Calculated properties

[optB88-vdW] ScAl2(10-10) (space group No. 194), 9.2 Å thick layer: DOS within ~0.2 eV of EF = 0.810 states/eV per atom
[HSE06] Nb2MnPd(110) (space group No. 123), 4.1 Å thick layer: calculated band-gap energy = 0.00 eV
[MACE-MPA-0 (machine-learned potential)] NbAuAl (space group No. 194) (remark: without LO-TO splitting): highest optical phonon frequency at Γ = 257 1/cm
[PBEsol] Li2ZnGeS4 (space group No. 7), Sb_Ge, 1 of 4 replaced: net spin magnetization integrated over the cell = 1 Bohr magnetons, largest atomic spin magnetic moment = 0.148 Bohr magnetons
[r²SCAN] Ga3AlNP3 (space group No. 25): unit-cell parameter a = 3.703 Å, unit cell dimension b = 3.708 Å, unit cell dimension c = 10.37 Å
[HSE06] Mg2CuAl, thin (0001)-oriented layer, thickness: approx. 13 Å, indexing: ordered cell, substitution: Cd for outermost Mg: electron work function = 3.52 eV
[HISS] HfPd2Ag (space group No. 123), H_i^0, periodic cell with 32 atoms: DOS within ~0.4 eV of EF = 0.259 states/eV per atom
[r²SCAN] La2Y3ScTe6 (space group No. 2), V_La^0, periodic cell with 36 atoms: mean outward NN displacement Δr around the defect = -0.115 Å, maximum change in position of a host atom = 0.135 Å
[r²SCAN+D3(BJ)] Po2Bi2Se (space group No. 166), V_Bi^0, periodic cell with 35 atoms (remark: doubtful: the moment doesn't fit the electron count, so bands are partly filled on this k-mesh): net spin magnetization integrated over the cell = 1.264 Bohr magnetons, largest atomic spin magnetic moment = 0.263 Bohr magnetons
[PBEsol] ordered Cs0.5Rb0.5H (space group No. 123), Rb_Cs^0, relative to the pure elements, supercell of 32 atoms: energy of formation = 0.09 eV
[HSE06] Nb3WMo2 (space group Cmmm), (100) surface, 6.8 Å film: calculated band-gap energy = 0.00 eV
[PBEsol] delafossite silver aluminate (space group No. 166): lowest photon energy hν with α ≥ 10 μm⁻¹ = 2.831 eV, reflectivity at 589 nm = 21.37 %, index of refraction at 589 nm = 2.719, imaginary part of the refractive index at 589 nm = 0.000, index of refraction at 193 nm = 0.929, imaginary part of the refractive index at 193 nm = 0.832
[r²SCAN+SOC] Zr4AgZn(110) (space group No. 123), 9.2 Å thick layer: surface energy σ = 1.78 J m⁻²
[r²SCAN] Sr2Ir3AgGe4 (space group C222): unit-cell parameter a = 6.181 Å, unit cell dimension b = 6.184 Å, unit cell dimension c = 10.17 Å
[B3LYP] InTe (indium monotelluride) (space group No. 140), Gd_In (4-fold site), 1 of 16 replaced: calculated largest spacing between adjacent energy levels near the Fermi level = 0.346 eV, calculated ε(lowest unoccupied) − ε(highest occupied) = 0.346 eV, net spin magnetization integrated over the cell = 7 Bohr magnetons, largest atomic spin magnetic moment = 7.073 Bohr magnetons [experiment: undoped InTe (I4/mcm): band gap 0.22 eV (polycrystal, optical absorption)]
[MS-B86bl] Pt2Ni (space group No. 141): total magnetic moment per atom = 0.49 Bohr magnetons per atom
[LAK] ordered ZnS0.25Se0.75 (space group No. 121): calculated largest spacing between adjacent energy levels near the Fermi level = 2.532 eV, calculated ε(lowest unoccupied) − ε(highest occupied) = 2.532 eV
[v2-sregTM] ordered MgIn0.5Ga0.5 (space group No. 123), Zn_In, 25% Zn-doped: DOS within ~0.4 eV of EF = 0.342 states/eV per atom
[r²SCAN] ordered InAs0.2Sb0.8(010) (space group No. 8), 9.1 Å thick layer: ionization potential (IP) = 4.85 eV
[PBEsol] wurtzite ZnO (space group P63mc): median optical transition energy = 6.263 eV
[HSE12] LaPt2Al3 (space group No. 191), Pt_Al^0, periodic cell with 36 atoms: DOS within ~0.4 eV of EF = 0.407 states/eV per atom
[PBEsol] orthorhombic AgCNS (space group Pnnm), Ti substituting for Ag, 1 in 8: unit-cell parameter a = 6.818 Å, unit cell dimension b = 11.01 Å, unit cell dimension c = 4.001 Å, d_avg (doped site to nearest atom) = 1.968 Å, relative change in volume per atom = -5.061 %
[r²SCAN] Nb6WRh(100) (space group No. 139), 11.4 Å thick layer: average nearest-neighbor distance = 2.734 Å, film thickness measured between the outermost atomic centers = 9.197 Å, minimum interatomic distance = 2.618 Å
[PBEsol] AgSnSb (space group No. 216): atomic volume = 25.5 Å3/atom